| Crystal | Space group | Functional | Result | experiment |
|---|---|---|---|---|
| tetragonal HgCdTe2 | P-4m2, tetragonal | r2SCAN | ρ 6.670 g cm⁻³; nearest-neighbor distance averaged over all atoms 2.840 angstrom; mean bond length at the Cd site for 4-fold coordination 2.838 angstrom; mean bond length at the Hg site for 4-fold coordination 2.847 angstrom | - |
| cubic Rh7Ru | Fm-3m, cubic | r2SCAN | ρ 12.46 g cm⁻³; nearest-neighbor distance averaged over all atoms 2.685 angstrom; lattice parameter along the a axis 7.594 angstrom; Rh-site bond length averaged over the 12 nearest neighbours 2.685 angstrom | - |
| orthorhombic PtPdCa2N2 | Pmmm, orthorhombic | r2SCAN | ρ 6.772 g cm⁻³; nearest-neighbor distance averaged over all atoms 2.112 angstrom; lattice parameter along the a axis 3.750 angstrom; b 3.854 angstrom; unit-cell parameter c 6.951 angstrom; Pd-site bond length averaged over the 2 nearest neighbours 1.927 angstrom | - |
| monoclinic Nb3TaN4 | Cm, monoclinic | r2SCAN | ρ 9.867 g cm⁻³; nearest-neighbor distance averaged over all atoms 2.213 angstrom; lattice parameter along the a axis 10.69 angstrom; b 2.902 angstrom; unit-cell parameter c 5.811 angstrom; conventional unit-cell parameter β 105.8 ° | - |
| rhombohedral Al3MoHf2 | R-3m, rhombohedral | r2SCAN | ρ 8.474 g cm⁻³; nearest-neighbor distance averaged over all atoms 2.785 angstrom; lattice parameter along the a axis 5.265 angstrom; unit-cell parameter c 13.07 angstrom; Hf-site bond length averaged over the 16 nearest neighbours 3.136 angstrom | - |
| orthorhombic HfSr2Te4 | Pbam, orthorhombic | r2SCAN | ρ 5.804 g cm⁻³; nearest-neighbor distance averaged over all atoms 3.008 angstrom; lattice parameter along the a axis 8.239 angstrom; b 13.49 angstrom; unit-cell parameter c 4.449 angstrom; average Te-site bond length (first coordination sphere) 2.939 angstrom | - |
| tetragonal Hg3La2Ca | P4/mmm, tetragonal | r2SCAN | ρ 8.858 g cm⁻³; nearest-neighbor distance averaged over all atoms 3.334 angstrom; lattice parameter along the a axis 3.847 angstrom; unit-cell parameter c 11.65 angstrom; Hg-site bond length averaged over the 8 nearest neighbours 3.342 angstrom | - |
| hexagonal AlTi6Si | P-6m2, hexagonal | r2SCAN | ρ 4.442 g cm⁻³; nearest-neighbor distance averaged over all atoms 2.770 angstrom; lattice parameter along the a axis 5.686 angstrom; unit-cell parameter c 4.570 angstrom; Al-site bond length averaged over the 12 nearest neighbours 2.819 angstrom | - |
| Mg3Hf2Zr4In3 | P-1 | r2SCAN | ρ 7.291 g cm⁻³; unit-cell parameter c 7.646 angstrom; mean bond length at the Zr site for 12-fold coordination 3.128 angstrom; mean bond length at the Hf site for 12-fold coordination 3.125 angstrom | - |
| tetragonal BiNbZr | I4/mmm, tetragonal | r2SCAN | ρ 9.681 g cm⁻³; nearest-neighbor distance averaged over all atoms 3.001 angstrom; lattice parameter along the a axis 4.238 angstrom; unit-cell parameter c 15.02 angstrom; Bi-site bond length averaged over the 9 nearest neighbours 3.009 angstrom | - |
| orthorhombic PtNbSi | Pnma, orthorhombic | r2SCAN | ρ 11.52 g cm⁻³; nearest-neighbor distance averaged over all atoms 2.486 angstrom; lattice parameter along the a axis 6.464 angstrom; b 3.819 angstrom; unit-cell parameter c 7.385 angstrom; Nb-site bond length averaged over the 15 nearest neighbours 2.979 angstrom | a = 6.411, b = 3.817, c = 7.356 Å (powder XRD, on the paper's own axes) |
| scheelite NbLuO4 | I4_1/a, tetragonal | HSE06 | ρ 7.661 g cm⁻³; nearest-neighbor distance averaged over all atoms 1.936 angstrom; lattice parameter along the a axis 5.145 angstrom; unit-cell parameter c 10.87 angstrom; mean bond length at the Lu site for 8-fold coordination 2.327 angstrom | - |
| Al3B2N4Sb | R3m | r2SCAN | ρ 4.081 g cm⁻³; nearest-neighbor distance averaged over all atoms 1.789 angstrom; lattice parameter along the a axis 2.905 angstrom; unit-cell parameter c 46.83 angstrom; average N-site bond length (first coordination sphere) 1.755 angstrom | - |
| orthorhombic In3Al5 | Amm2, orthorhombic | PBEsol | ρ 4.721 g cm⁻³; nearest-neighbor distance averaged over all atoms 2.805 angstrom; lattice parameter along the a axis 4.304 angstrom; b 5.828 angstrom; unit-cell parameter c 13.44 angstrom; mean bond length at the Al site for 12-fold coordination 3.120 angstrom | - |
| rhombohedral GaAuSe2 | R-3m, rhombohedral | HSE06 | ρ 7.396 g cm⁻³; nearest-neighbor distance averaged over all atoms 2.456 angstrom; lattice parameter along the a axis 3.825 angstrom; unit-cell parameter c 22.57 angstrom; Ga-site bond length averaged over the 6 nearest neighbours 2.589 angstrom | - |
| NiGaSb | R-3m | r2SCAN | ρ 7.753 g cm⁻³; nearest-neighbor distance averaged over all atoms 2.454 angstrom; lattice parameter along the a axis 4.222 angstrom; unit-cell parameter c 20.83 angstrom; Ga-site bond length averaged over the 10 nearest neighbours 2.770 angstrom | - |
| trigonal Zr2TaSi3C6 | P3m1, trigonal | r2SCAN | ρ 5.564 g cm⁻³; nearest-neighbor distance averaged over all atoms 1.974 angstrom; lattice parameter along the a axis 3.275 angstrom; unit-cell parameter c 16.70 angstrom; Zr-site bond length averaged over the 4 nearest neighbours 2.151 angstrom | - |
| cubic Tl2OsTi | F-43m, cubic | r2SCAN | ρ 14.05 g cm⁻³; nearest-neighbor distance averaged over all atoms 2.918 angstrom; lattice parameter along the a axis 6.738 angstrom; Tl-site bond length averaged over the 8 nearest neighbours 2.918 angstrom | - |
| trigonal Ga2ZnRh2Mg | P-3m1, trigonal | r2SCAN | ρ 8.382 g cm⁻³; nearest-neighbor distance averaged over all atoms 2.583 angstrom; lattice parameter along the a axis 4.317 angstrom; unit-cell parameter c 5.338 angstrom; Rh-site bond length averaged over the 14 nearest neighbours 2.842 angstrom | - |
| tetragonal Au2RhZr | P4/mmm, tetragonal | r2SCAN | ρ 14.20 g cm⁻³; nearest-neighbor distance averaged over all atoms 2.881 angstrom; lattice parameter along the a axis 4.075 angstrom; unit-cell parameter c 4.142 angstrom; Zr-site bond length averaged over the 12 nearest neighbours 2.897 angstrom | - |
| BaPb2SrO4 | P4/mmm | r2SCAN | ρ 7.909 g cm⁻³; nearest-neighbor distance averaged over all atoms 2.630 angstrom; lattice parameter along the a axis 5.299 angstrom; unit-cell parameter c 5.259 angstrom; mean bond length at the Ba site for 6-fold coordination 2.643 angstrom; mean bond length at the Pb site for 6-fold coordination 2.643 angstrom | - |
| tetragonal Al4N3P | I-42m, tetragonal | r2SCAN | ρ 3.019 g cm⁻³; nearest-neighbor distance averaged over all atoms 1.966 angstrom; lattice parameter along the a axis 4.690 angstrom; unit-cell parameter c 9.046 angstrom; Al-site bond length averaged over the 4 nearest neighbours 2.017 angstrom | - |
| rhombohedral Mg5Cd2O7 | R3m, rhombohedral | PBEsol | ρ 4.165 g cm⁻³; nearest-neighbor distance averaged over all atoms 1.997 angstrom; lattice parameter along the a axis 3.306 angstrom; unit-cell parameter c 57.91 angstrom; O-site bond length averaged over the 4 nearest neighbours 2.044 angstrom | - |
| PbCu2SiSe2Te2 | C2 | HSE06 | ρ 6.085 g cm⁻³; nearest-neighbor distance averaged over all atoms 2.493 angstrom; lattice parameter along the a axis 9.512 angstrom; unit-cell parameter c 6.376 angstrom; conventional unit-cell parameter β 128.7 °; Pb-site bond length averaged over the 12 nearest neighbours 3.617 angstrom | - |
| tetragonal Ga5CoY | P4/mmm, tetragonal | r2SCAN | ρ 6.958 g cm⁻³; nearest-neighbor distance averaged over all atoms 2.594 angstrom; lattice parameter along the a axis 4.184 angstrom; unit-cell parameter c 6.768 angstrom; Co-site bond length averaged over the 8 nearest neighbours 2.448 angstrom | a = 4.218, c = 6.805 Å (HoCoGa5 type) |
| tetragonal KRb5SOTe | P4mm, tetragonal | r2SCAN | ρ 2.623 g cm⁻³; nearest-neighbor distance averaged over all atoms 2.960 angstrom; lattice parameter along the a axis 5.818 angstrom; unit-cell parameter c 12.01 angstrom; average K-site bond length (first coordination sphere) 2.519 angstrom | - |
| Cd2I3Cl3 | C2 | PBEsol | ρ 3.514 g cm⁻³; nearest-neighbor distance averaged over all atoms 2.571 angstrom; lattice parameter along the a axis 12.60 angstrom; b 6.482 angstrom; unit-cell parameter c 10.17 angstrom; conventional unit-cell parameter β 125.9 ° | - |
| rhombohedral In3Te | R-3m, rhombohedral | r2SCAN | ρ 6.638 g cm⁻³; nearest-neighbor distance averaged over all atoms 3.097 angstrom; lattice parameter along the a axis 4.182 angstrom; unit-cell parameter c 23.39 angstrom; Te-site bond length averaged over the 6 nearest neighbours 3.091 angstrom | - |
| Mo6IrPt | Pm-3 | r2SCAN | ρ 12.92 g cm⁻³; nearest-neighbor distance averaged over all atoms 2.552 angstrom; lattice parameter along the a axis 4.983 angstrom; mean bond length at the Ir site for 12-fold coordination 2.782 angstrom; mean bond length at the Pt site for 12-fold coordination 2.789 angstrom | - |
| La3Y2Ta2O12 | Cm | r2SCAN | ρ 6.840 g cm⁻³; nearest-neighbor distance averaged over all atoms 2.167 angstrom; lattice parameter along the a axis 12.67 angstrom; b 6.033 angstrom; unit-cell parameter c 7.633 angstrom; conventional unit-cell parameter β 107.1 ° | - |
| cubic RhW3 | Fm-3m, cubic | r2SCAN | ρ 17.53 g cm⁻³; nearest-neighbor distance averaged over all atoms 2.721 angstrom; lattice parameter along the a axis 6.283 angstrom; W-site bond length averaged over the 8 nearest neighbours 2.721 angstrom | - |
| orthorhombic Al3Ga2P5 | Imm2, orthorhombic | r2SCAN | ρ 3.055 g cm⁻³; nearest-neighbor distance averaged over all atoms 2.364 angstrom; lattice parameter along the a axis 3.866 angstrom; b 19.32 angstrom; unit-cell parameter c 5.461 angstrom; P-site bond length averaged over the 4 nearest neighbours 2.366 angstrom | - |